{"formula": "CdIn2GeO6", "sg": "R3", "xc": "GGA-PBEsol", "calculated minimum direct band gap [eV]": 1.206}
{"formula": "monoclinic SnCu2Te3", "sg": "Cm, #8", "xc": "GGA-PBEsol", "mean density of states in a window of roughly ±0.4 eV centred on EF [states/eV per atom]": 0.241}
{"formula": "tetragonal Ag2Ca3Si", "sg": "P4/mmm, #123", "case": "at the lattice parameters of Ca3Ag2Ga", "xc": "rMS-RPBEl", "mean density of states in a window of roughly ±0.2 eV centred on EF [states/eV per atom]": 0.477}
{"formula": "tetragonal ordered ZnGe0.5Si0.5N2", "sg": "I-4, #82", "xc": "r²SCAN", "calculated Eg [eV]": 3.01}
{"formula": "trigonal Y3GeTe2", "sg": "P-3m1, #164", "xc": "GGA-PBEsol", "bulk modulus B [GPa]": 66}
{"formula": "tetragonal In2K3Cl5", "sg": "I4/mmm, #139", "xc": "GGA-PBEsol", "remark": "without LO-TO splitting", "highest Γ-point phonon frequency [cm^-1]": 173}
{"formula": "rhombohedral cadmium cyanamide", "sg": "R-3m, #166", "case": "(11-20)-plane biaxial strain: -0.8%", "measured": "unstrained CdCN2 (R-3m): a = 3.532, c = 14.555 Å (diffraction)", "xc": "HSE", "c lattice constant [Å]": 14.41, "crystallographic density Dx [g/cc]": 4.746, "average nearest-neighbor distance [Å]": 1.510, "shortest N–neighbor distance in the first coordination shell [Å]": 1.225, "longest N–X distance (X = first-shell neighbor) [Å]": 1.225, "strain perpendicular to the (11-20) plane [%]": 0.952}
{"formula": "triclinic ordered SeIBr0.75Cl0.25", "sg": "P1, #1", "xc": "r2SCAN+D3(BJ)", "direction-averaged hole mass mh (harmonic mean) [m_0]": 0.862, "highest Γ-point phonon frequency of the simulation cell [cm^-1]": 272.1, "enthalpy of mixing ΔH_mix from the P1 end members SeICl and SeIBr [meV/atom]": 1.8}
{"formula": "monoclinic ordered Ba0.5Sr0.5AgSb0.5As0.5", "sg": "C2/m, #12", "xc": "HISS", "calculated Eg [eV]": 0.77}
{"formula": "SmCu2Ge2", "sg": "I4/mmm", "xc": "GGA-PBEsol", "remark": "not the ground state", "V/N [Å^3/atom]": 17.0}
{"formula": "monoclinic InAcTe2", "sg": "P2_1/m, #11", "xc": "r²SCAN", "V/N [Å^3/atom]": 34.3}
{"formula": "AgCu2I4", "sg": "I-4", "xc": "r²SCAN", "lowest ω_opt(Γ) (< 0 if imaginary) [cm^-1]": 39.14}